V2TaC [Cmcm, orthorhombic] was studied in r2SCAN meta-GGA, where its cell volume per atom equals 11.8 Å3/atom.
Within HSE06 hybrid DFT, CuPS [Pnma, orthorhombic] is found to have a cell volume per atom of 17.6 Å3/atom.
Within r2SCAN meta-GGA, Ga16Co3Y4 [P4/mmm, tetragonal] is found to have a cell volume per atom of 17.1 Å3/atom.
Within r2SCAN meta-GGA, antiperovskite La3InN [Pm-3m] is found to have a cell volume per atom of 27.2 Å3/atom. In experiments on it, the volume is 26.96 Å³/atom (diffraction).
Within r2SCAN meta-GGA, VCr2B4 [Immm] (no spin) is found to have a cell volume per atom of 8.0 Å3/atom.
kesterite ZnAg2SiSe4 was studied in r2SCAN meta-GGA, where its cell volume per atom equals 24.1 Å3/atom.
Sc3IrSi3 [Pnma] was studied in r2SCAN meta-GGA, where its cell volume per atom equals 17.0 Å3/atom.
BeCd4S5 [I-4, tetragonal] was studied in r2SCAN meta-GGA, where its cell volume per atom equals 22.6 Å3/atom.